Compound, Space group, Case, experimental value, Method, Result
skutterudite IrSb₃, -, -, -, HSE06, calculated smallest direct gap 0.693 eV
tetragonal Cd₈SeTe₇, "P4̄2m, no. 111", in the Hg₈SeTe₇ lattice, -, HSE06, calculated smallest direct gap 1.540 eV
rhombohedral Ba₂CaB₂O₆, "R3̄m, no. 166", -, -, HSE06, calculated smallest direct gap 6.004 eV
Rb3Li2I5, Immm, -, -, HSEsol, calculated smallest direct gap 4.351 eV
BaW2O6, C2/m, -, -, HISS+SOC, calculated smallest direct gap 3.083 eV; shear modulus (Hill average) 48.10 GPa; Young's modulus (Hill average) 126.2 GPa; Poisson's ratio (Hill average) 0.312; longitudinal speed of sound in a polycrystal 4.867 km/s; transverse speed of sound in a polycrystal 2.544 km/s
tetragonal MgCuN, "P4₂/mmc, no. 131", -, -, r²SCAN, calculated smallest direct gap 0.213 eV
LaCu4In, F-43m, -, -, HSE06, calculated smallest direct gap 0.613 eV; hole mass (harmonic mean over directions) 0.168 m_e
BeC2, P42/mnm, -, -, B1WC, calculated smallest direct gap 3.018 eV
Sr3GeO4, Amm2, -, -, GW (G0W0 from PBE), calculated smallest direct gap 3.217 eV
monoclinic ZnGa₂GeN₄, "Pm, no. 6", in the ZnAl₂GeN₄ lattice, "unstrained ZnGa2GeN4 (alloy, P63mc): band gap = 3.02 eV", HSE06, calculated smallest direct gap 2.560 eV
hexagonal Mg₃N₂, "P6₃/mmc, no. 194", biaxially strained by -1.5% in the (0001) plane, "unstrained Mg3N2 (anti-bixbyite, Ia-3): band gap = 2.8 eV", HSE06, "calculated smallest direct gap 2.591 eV; energy relative to the unstrained cell 5.422 meV/atom; mean in-plane stress, positive in tension -4.791 GPa"
InGaAl2P4, Amm2, -, -, HSEsol, calculated smallest direct gap 2.102 eV
wurtz-stannite Ag₂CdSiS₄, -, biaxially strained by -0.8% in the (010) plane, "unstrained Ag2CdSiS4 (Pmn21): band gap = 2.56 eV (powder, diffuse reflectance)", HSE06, "calculated smallest direct gap 2.230 eV; energy relative to the unstrained cell 0.720 meV/atom; mean in-plane stress, positive in tension -0.631 GPa"
2H-BaNiO3, P63/mmc, -3% uniaxial strain along [0001], -, HSE06, "calculated smallest direct gap 3.297 eV; energy relative to the unstrained cell 10.72 meV/atom; uniaxial stress, positive in tension -8.815 GPa"
rhombohedral BaGeF₆, "R3̄m, no. 166", -, -, DSH, calculated smallest direct gap 12.35 eV
monoclinic Hf₂PtSe₃Te₃, "Cm, no. 8", -1% axial strain in the [010] direction, -, HSE06+D3(BJ), calculated smallest direct gap 0.865 eV